First-principles data

Within r2SCAN, N₂Na₂Si (C2/m) (remark: doubtful) is found to have a mh* (harmonic average over directions) of 2.042 m_0.
Within PBEsol, C40 titanium disilicide (P6₂22) is found to have a frequency of the lowest Γ-point optical mode (negative values denote imaginary frequencies) of 143.9 cm-1.
Cs5AuO2Se (P4/mmm) was studied in r²SCAN+D4, where its volume equals 37.1 A^3/atom.
Within PBEsol, Ag₂BaS₄V (I222) (remark: without LO-TO splitting) is found to have an ω_max(Γ) of 420 cm-1.
Within r²SCAN+D4, NaCl-type indium(II) selenide (remark: doubtful) is found to have an E − E(R3m) of 109.0 meV per atom.
Within PET-OMat-S (machine-learned potential), Au₂GaSnSr (Imm2) is found to have a frequency of the lowest Γ-point optical mode (negative values denote imaginary frequencies) of 33.38 cm-1.
Cl₅ISnZr (P1) was studied in r2SCAN, where its average high-frequency dielectric constant equals 4.091 and its long-wavelength refractive index n∞ averaged over polarisation directions equals 2.023.
Within PBEsol, AlMgZn (F4̄3m) is found to have a C44 of 36.47 GPa, a Drude plasma energy ħω_p averaged over directions of 7.242 eV, a product of resistivity and electron mean free path, averaged over directions of 10.27 10⁻¹⁶ Ω m², a Hill-averaged Poisson ratio of 0.260, a speed of sound (longitudinal, polycrystalline) of 5.560 km s⁻¹ and a transverse sound velocity vt of the polycrystalline aggregate of 3.165 km s⁻¹.
CdHgMg₅S₇ (R3m) was studied in r²SCAN+D3(BJ)+SOC (remark: doubtful: it includes the strain energy of another functional's geometry), where its enthalpy of formation equals -1.38 eV/atom.
Rh₃SrZn₂ (P6/mmm) was studied in PBEsol, where its frequency of the lowest Γ-point optical mode (negative values denote imaginary frequencies) equals 37.24 cm-1.
Within GFN1-xTB (tight binding), ordered GaP₀.₈As₀.₂ (I4̄m2) is found to have a bulk elastic modulus of 67 GPa.
Cl₆LiRbSn (P312) ((0001) biaxial strain, ε = +0.8%) was studied in PET-OMat-S+D3(BJ) (machine-learned potential) (remark: without LO-TO splitting), where its ω_max(Γ) equals 310 cm-1.
gallium orthoniobate (Pnc2) was studied in r²SCAN+rVV10, where its E − E(C2/m) equals 1.36 meV per atom.
Within r2SCAN, In5As2Sb3 (I-4m2) is found to have an enthalpy of formation of -0.28 eV/atom.
Within r2SCAN, yttrium vanadate (P4/nbm) is found to have an enthalpy of formation of -3.26 eV/atom.
Within mBEEF, vanadium disilicide (Fddd) is found to have a volume of 12.4 A^3/atom. Measurements on VSi2 (P6422) find a volume of 12.82 Å³/atom (diffraction).
NiSn₂ (I4/mcm) was studied in PBEsol, where its volume equals 18.5 A^3/atom.
Within r2SCAN, InK₂O₄Tl (P2/m) is found to have a frequency of the lowest Γ-point optical mode (negative values denote imaginary frequencies) of 94.63 cm-1, an average high-frequency dielectric constant of 4.064 and a long-wavelength refractive index n∞ averaged over polarisation directions of 2.016.
CrAlCl6 (R-3) was studied in r2SCAN, where its enthalpy of formation equals -1.52 eV/atom.
AgGaIrTi (F4̄3m) was studied in MS0, where its electronic density of states near the Fermi level (within about 0.2 eV) equals 0.722 states/eV per atom and its mean Fermi speed equals 3.394 10⁵ m/s.
La2PtZn (Amm2) was studied in rMS-RPBEl, where its volume equals 26.3 A^3/atom.
Co₄MnPd (P2/m) was studied in N12, where its magnetic moment per atom equals 1.64 Bohr magnetons per atom.
ilmenite zinc tin trioxide was studied in HSE06, where its computed Eg^dir equals 3.495 eV. Measurements on it find a band gap of 3.7 eV (powder, optical absorption).
Sc₂TiZn₃ (Cmmm) was studied in HSE06, where its computed energy gap equals 0.00 eV.